Computed values

PtPd₅Ag₄ intermetallic (#123), Li_Pd center (site 1 of 3), substitution level 1/20 by r2SCAN meta-GGA → substitution energy -0.82 eV
Zn₇S₄Te₃ (#160), In_Zn center (site 7 of 7), substitution level 1/21 by HSE06 hybrid DFT → theoretical largest eigenvalue gap in the neighborhood of the Fermi level 0.804 eV, theoretical HOMO-LUMO energy gap ΔEHL 0.000 eV
NaSrAs (sodium strontium arsenide) (#216) by DFT (PBEsol) → average volume per atom 30.3 Å³/atom [measured: NaSrAs (P-62m): volume 27.04 Å³/atom (diffraction)]
Ca₂La₂Ir intermetallic (#10), Pt_Ir center, substitution level 1/6 by DFT-LDA (remark: doubtful: it includes the strain energy of another functional's geometry) → substitution energy -0.48 eV
PtCuAl (F-43m), (110) surface, 4.1 Å film by DFT (PBEsol) → average DOS within approximately ±0.2 eV of the Fermi level 0.392 states/eV per atom
MoFe4 (I4/mmm), (101) surface, 8.4 Å film by TASK (remark: doubtful) → theoretical bandgap 0.00 eV
InGa₅Sb₆ (indium gallium antimonide) (#1), Cd_In center, substitution level 1/4 by PET-OMat-S (machine-learned potential) → substitution energy 0.29 eV
ordered In₀.₂₅Al₀.₇₅Sb (#8) by HSE06 hybrid DFT → average volume per atom 30.7 Å³/atom